Calculated properties

formula, space group, case, functional, remark, result, experiment
indium monotelluride, P6_3/mmc, "2D sheet, 2-layer stack", r2SCAN, -, ionization energy 5.3 eV, -
Al5P4As, Imm2, "(100) face, 5.8 Å thick", r2SCAN, -, electron affinity 5.0 eV, -
rutile iridium oxide, -, "(100) face, 9.1 Å thick", r2SCAN+D3(BJ), -, density of states within about 0.2 eV of the Fermi energy 0.711 states/eV per atom, -
In2SbAs, I-42d, -, PBE, -, V/N 26 Å3/atom, -
Pt2Si3, P6_3/mmc, "(0001) face, 18.1 Å thick", rev-vdW-DF2, -, WF 4.5 eV, -
LiNbO3-type zinc metatitanate, -, -, GW (G0W0@PBE), -, computed energy gap 4.7 eV, ZnTiO3 (R-3): band gap 3.1 eV
Ge2BiSbTe5, Cm, -, PBEsol, -, unit cell dimension a 13.47 Å; unit-cell parameter b 6.036 Å; lattice parameter c 9.486 Å, -
MgZn2S3, P3m1, "Sn_Zn defect (site 1 of 2), +1% (0001) biaxial strain ({111} of the parent cubic lattice), 1 out of 8 replaced", HSEsol, -, computed largest spacing between adjacent energy levels near the Fermi level 1.885 eV; computed energy gap between occupied and unoccupied states 1.885 eV, -
ruthenium dioxide, I4_1/amd, -, PBEsol, -, unit cell dimension a 3.809 Å; lattice parameter c 9.791 Å; volumetric mass density 6.223 g/cm3; average nearest-neighbor distance ⟨dNN⟩ 1.961 Å; minimum distance between any two atoms 1.961 Å, RuO2 (P42/mnm): density 7.2 g/cm³ (293 K)
GeSi5N8, Pm, "O_N defect (site 6 of 8), 1 out of 24", PBE, doubtful, total spin magnetic moment of the cell 0.444 μ_B; largest single-site spin moment (m_max) 0.022 μ_B, -
GeSi3, P3m1, "(11-20) face, H-terminated 7.8 Å slab", PBE, -, ionization energy 4.9 eV, -
NaLiTaNbO6, R3, -, revPBE, doubtful: it includes the strain energy of another functional's geometry, mixing energy relative to NaLiNb2O6 and NaLiTa2O6 in the R3 structure 2.417 meV/atom, -
B2 RuAl, Pm-3m, -, PBE, -, unit cell dimension a 3.003 Å; volumetric mass density 7.850 g/cm3; average nearest-neighbor distance ⟨dNN⟩ 2.601 Å; minimum distance between any two atoms 2.601 Å, "a = 2.992 Å (diffraction), density 7.87 g/cm³ (CsCl type (B2), theoretical density)"
Ga4Al2N5P, P3m1, "V_Ga× defect (site 2 of 4), 36-atom supercell", PBE, -, density of states within about 0.4 eV of the Fermi energy 0.169 states/eV per atom, -
orthorhombic vanadium pentoxide, Pmmn, "(010) face, 11.5 Å thick", PBEsol, -, electron affinity 5.4 eV, V2O5 (Pmmn): electron affinity 6.46 eV
BaCa2NBi, P4/mmm, -, PBEsol, -, formation energy -0.9 eV atom⁻¹, -